TiTc (Pm-3m): calculated and measured properties

Volume
- calculated, DFT-LDA: 14.08 Å³/atom
- calculated, DFT (PBEsol): 14.44 Å³/atom
- calculated, r2SCAN meta-GGA: 14.76 Å³/atom
- calculated, DFT (PBE): 14.96 Å³/atom
- measured: 15.04 Å³/atom (diffraction)

Lattice constant a
- calculated, DFT (PBEsol): 3.066 Å
- measured: 3.091 Å (CsCl type, annealed at 700 °C, X-ray diffraction)